r2SCAN+rVV10 predicts that Bi3Se4 in R-3m has a lattice constant a of 4.325 Å, a lattice constant c of 37.72 Å, a density of 7.688 g/cm³ and a mean distance to the nearest neighbour of 2.905 Å. Experimentally, it has a = 4.23, c = 40.4 Å (powder XRD).

r2SCAN predicts that Y2WO6 in C2/m has a lattice constant a of 15.88 Å, a lattice constant b of 3.750 Å, a lattice constant c of 8.182 Å, a density of 6.438 g/cm³, a mean distance to the nearest neighbour of 2.025 Å and a β of the conventional cell of 104.3 °. Experimentally, Y2WO6 (P21/m) has a density of 6630 kg/m³.

HSE06 gives CsAlSe3 in Cc a lattice constant a of 8.359 Å, a lattice constant b of 13.34 Å, a lattice constant c of 6.808 Å, a density of 3.775 g/cm³, a mean distance to the nearest neighbour of 2.641 Å and a β of the conventional cell of 113.1 °.

PBEsol predicts that WCo2 in Fd-3m (no spin) has a lattice constant a of 6.529 Å, a density of 14.40 g/cm³ and a mean distance to the nearest neighbour of 2.441 Å.